{"formula": "2H-WS2", "sg": "P63/mmc", "case": "sheet, 3 layers", "experiment": "WS2 (R3m): ionisation energy = 5.74 eV (film, 1 layer)", "xc": "HSE06@PBE", "E_vac − E_VBM [eV]": 5.42}
{"formula": "(100) GeSc2SeTe3 surface", "sg": "Imm2, orthorhombic", "case": "slab thickness = 8.6 Å", "xc": "LDA", "E_vac − E_VBM [eV]": 4.82}
{"formula": "SnGe4Si", "sg": "Imm2", "case": "(100) surface, 6.1 Å film, hydrogen-capped", "xc": "PBE", "E_vac − E_VBM [eV]": 4.58}
{"formula": "BaCaF4", "sg": "R-3m", "case": "(11-20) surface, 6.2 Å film", "xc": "PBE0@PBE", "E_vac − E_VBM [eV]": 8.44}
{"formula": "Sn5ZnO6", "sg": "Pm", "case": "sheet, 2 layers", "xc": "HSE06@PBE", "remark": "doubtful", "E_vac − E_VBM [eV]": 4.72}
{"formula": "Mg3SSe2", "sg": "P3m1", "case": "(11-20) surface, 8.3 Å film", "xc": "HSE06@PBE", "E_vac − E_VBM [eV]": 6.91}
{"formula": "ZrSnN2Cl2", "sg": "C2/m, monoclinic", "case": "two-dimensional (2D) nanosheet, 2 monolayers", "xc": "HSE06@PBE", "E_vac − E_VBM [eV]": 7.84}
{"formula": "HfZrO4 (hafnium zirconium oxide)", "sg": "I4_1/a, tetragonal", "case": "(110) surface plane, slab thickness = 7.1 Å", "xc": "PBEsol", "E_vac − E_VBM [eV]": 5.84}
{"formula": "(110) chalcopyrite CdSnAs2 surface", "case": "slab thickness = 4.3 Å", "xc": "PBEsol", "E_vac − E_VBM [eV]": 5.28}
{"formula": "C", "sg": "Fd-3m", "case": "(110) surface, 18.9 Å film, hydrogen-capped", "xc": "LDA", "E_vac − E_VBM [eV]": 3.15}
{"formula": "BN", "sg": "P-6m2, hexagonal", "case": "two-dimensional (2D) nanosheet, 2 monolayers", "xc": "HSE06", "remark": "doubtful", "E_vac − E_VBM [eV]": 6.68}
{"formula": "CoNbO4 (cobalt niobium oxide)", "sg": "C2/m, monoclinic", "case": "(100) surface plane, slab thickness = 17.3 Å", "xc": "HSE06", "remark": "doubtful: the cells may differ in a second way, such as a distortion that only some of them made, so their differences needn't come from the stated change", "E_vac − E_VBM [eV]": 9.77}
{"formula": "(110) zinc-blende SiGe surface", "case": "slab thickness 7.9 Å, H-passivated", "xc": "HSE06", "E_vac − E_VBM [eV]": 5.00}
{"formula": "NbVO5 (niobium vanadium oxide)", "sg": "Cm, monoclinic", "case": "(010) surface plane, slab thickness = 3.7 Å", "xc": "HSE06", "E_vac − E_VBM [eV]": 7.89}
{"formula": "AlN", "sg": "F-43m", "case": "(110) surface, 20.1 Å film", "experiment": "AlN (P63mc): ionisation energy = 9.5 eV (air-exposed epitaxial film, unchanged after sputter and anneal, synchrotron ARUPS)", "xc": "PBE", "E_vac − E_VBM [eV]": 5.60}
{"formula": "ScInN2 (scandium indium nitride)", "sg": "P4/mmm, tetragonal", "case": "(110) surface plane, slab thickness = 9.1 Å", "xc": "PBEsol", "E_vac − E_VBM [eV]": 3.89}